BiSbTe3 (C2/m), nanosheet, layer count 2 | PBEsol+D3 | ionization potential: 4.84 eV
strontium lead titanium oxide (Sr2PbTiO6) (P4mm) | DFT (PBE) | lattice parameter along the a axis: 3.920 Å | unit cell dimension c: 9.840 Å
Ga4AsPSb2 (Pm), neutral native phosphorus interstitial, 32-atom supercell, referenced to the pure elements | r2SCAN+D4 (remark: doubtful: it includes the strain energy of another functional's geometry) | defect formation enthalpy ΔHf: 2.04 eV
delta′-Ti2N (001), 6.6 Å slab | optB86b-vdW | calculated energy band gap: 0.00 eV
tungsten niobium oxide (WNbO4) (Cmmm), (010) surface plane, 7.0 Å slab | optB88-vdW | average DOS within approximately ±0.2 eV of the Fermi level: 0.464 states/eV per atom
In2GaAlN4 (I-4), Si substituting for Ga, 1 in 4 | DFT (PBEsol) | calculated highest occupied to lowest unoccupied eigenvalue gap: 0.000 eV
Ga4Te2SeS, germanium substitutional on gallium (next to 1 Ga, 1 S and 2 Te) in a sheet, doped with 25% germanium | DFT (LDA) | calculated largest spacing between adjacent energy levels near the Fermi level: 0.366 eV | calculated highest occupied to lowest unoccupied eigenvalue gap: 0.000 eV
cobalt nickel silicide (Co4NiSi10) (P-1), gold substitutional on cobalt (site 2 of 2), 1 in every 8 substituted | DFT (PBE) | energy of substitution: 2.15 eV
NiPd, (110) film, about 8 Å thick ({100} on the underlying cubic axes), with Cu for the outermost Ni | DFT (PBEsol) | work function φ: 5.01 eV
magnesium cadmium zinc oxide (Mg2CdZnO4) (Pmm2), neutral oxygen-site vacancy (site 1 of 4), 32 atoms/cell | hybrid DFT (HSE06) | calculated largest spacing between adjacent energy levels near the Fermi level: 2.535 eV | calculated highest occupied to lowest unoccupied eigenvalue gap: 2.535 eV
HgZnSeTe (R3m) | Stillinger-Weber (force field) | bulk modulus: 55 GPa
scandium yttrium nitride (Sc4YN5) (C2/m), carbon substitutional on nitrogen (next to 4 Sc and 2 Y), doped with 6.67% carbon | DFT (PBEsol) (remark: doubtful) | total spin magnetic moment of the cell: 0.100 μ_B | largest on-site spin moment: 0.022 μ_B
iron niobium oxide (FeNbO4) (F222), manganese substitutional on iron, 1 in every 8 substituted | hybrid DFT (HSE06) | calculated largest spacing between adjacent energy levels near the Fermi level: 2.577 eV | calculated highest occupied to lowest unoccupied eigenvalue gap: 2.577 eV | total spin magnetic moment of the cell: 1 μ_B | largest on-site spin moment: 4.012 μ_B; vs experimental value: undoped FeNbO4 (alloy, Pbcn): band gap = 2.08 eV (photoelectrochemical spectral response)
PbSnSSe (11-20) (R3m), 6.4 Å slab | r2SCAN+rVV10 | ionization potential: 4.35 eV
ordered Sn0.5Si0.5C (10-10) (P63mc), 14.5 Å slab | MACE-MPA-0 (machine-learned potential) | γ_surf: 0.98 J m⁻²
HfWO5 (Pm), N substituting for O (site 4 of 5), 10% N | DFT (r2SCAN) | lattice parameter along the a axis: 3.957 Å | lattice parameter b: 3.818 Å | unit cell dimension c: 6.583 Å | average bond length at the dopant site (3 nearest neighbors): 2.083 Å | volume change per atom: 3.185 %